| Crystal | Symmetry | System | Method | Remark | Result | experiment |
|---|---|---|---|---|---|---|
| rhombohedral HfSTe | R3̄m | P = 4 GPa | SCAN+rVV10 | - | DOS within ~0.2 eV of EF 0.215 states/eV per atom | - |
| cubic Ba₂PtNiS₆ | Fm3̄m | P = 1 GPa | r2SCAN | - | DOS within ~0.2 eV of EF 1.046 states/eV per atom | - |
| tetragonal ZrTiSn₂Se₂ | P4mm | P = 4 GPa | N12 | - | DOS within ~0.2 eV of EF 0.410 states/eV per atom | - |
| trigonal AgInSe₂ | P3m1 | - | WC | doubtful: the average over energy may be far from the value at the Fermi level itself, and can even change the other way | DOS within ~0.2 eV of EF 0.190 states/eV per atom | - |
| MnCu4Zn5 | P4/mmm | - | LDA | - | DOS within ~0.2 eV of EF 0.361 states/eV per atom; near-EF spin polarization 0.71 %; maximum atom-resolved spin moment 2.248 μB | - |
| TiRu4Al3 | P4/mmm | - | MS2 | - | DOS within ~0.2 eV of EF 0.705 states/eV per atom | - |
| tetragonal LaPtGa₃ | I4mm | in the unit cell of LaNiGa₃ | r2SCAN | - | DOS within ~0.2 eV of EF 0.420 states/eV per atom | - |
| PdAuAg2Sn6 | P2 | - | LDA | - | DOS within ~0.2 eV of EF 0.398 states/eV per atom | - |
| Co4Al3Ga | P4/mmm | at 10 GPa | LDA | - | DOS within ~0.2 eV of EF 0.486 states/eV per atom | - |
| NbMoAl6 | P4/mmm | - | WC | - | DOS within ~0.2 eV of EF 0.499 states/eV per atom | - |
| cubic HBr | Fm3̄m | P = 1.5 GPa | r2SCAN-L | - | DOS within ~0.2 eV of EF 0.426 states/eV per atom; mean Fermi velocity ⟨vF⟩ 3.680 10⁵ m/s | - |
| PuAs | Fm-3m | - | r2SCAN | - | DOS within ~0.2 eV of EF 2.129 states/eV per atom; mean Fermi velocity ⟨vF⟩ 1.079 10⁵ m/s; near-EF spin polarization 99.94 %; maximum atom-resolved spin moment 4.798 μB | ordered moment = 0.67 μB (for Pu) |
| rhombohedral Hf₃Zr₃PtPd | R3 | - | r2SCAN+rVV10 | - | DOS within ~0.2 eV of EF 1.070 states/eV per atom | - |
| tetragonal InGa₂ | I4/mmm | (001) in-plane biaxial strain of +1% | BEEF-vdW | - | DOS within ~0.2 eV of EF 0.449 states/eV per atom; mean Fermi velocity ⟨vF⟩ 12.26 10⁵ m/s | - |
| cubic TaAl₃ | Fm3̄m | - | r2SCAN | - | DOS within ~0.2 eV of EF 0.906 states/eV per atom; mean Fermi velocity ⟨vF⟩ 3.946 10⁵ m/s | - |
| HfIrCu | Cmcm | - | HSE06 | - | DOS within ~0.2 eV of EF 0.465 states/eV per atom | - |